Simulation summary

[CAM-B3LYP] trigonal Hf₄TiS₆Se₄ in P3m1, No. 156, uniaxial [11̄00] strain of -1%: calculated Eg^dir = 3.386 eV
[HSE06+D3(BJ)] rhombohedral SnSe₂ (tin(IV) selenide) in R3̄m, No. 166: calculated band-gap energy = 0.96 eV [observed: SnSe2 (P-3m1): band gap = 1.23 eV (piezoreflectance and absorption)]
[r2SCAN+D3(BJ)+SOC] orthorhombic BaHgSe₂ in Amm2, No. 38, uniaxial [100] strain of -1%: strain energy per atom = 0.510 meV atom⁻¹, stress along the uniaxial loading direction (positive for tension) = -0.525 GPa
[r2SCAN+D4] RaCaBr4 in C2/m: frequency of the highest optical mode at Γ in the computed cell = 174.0 cm^-1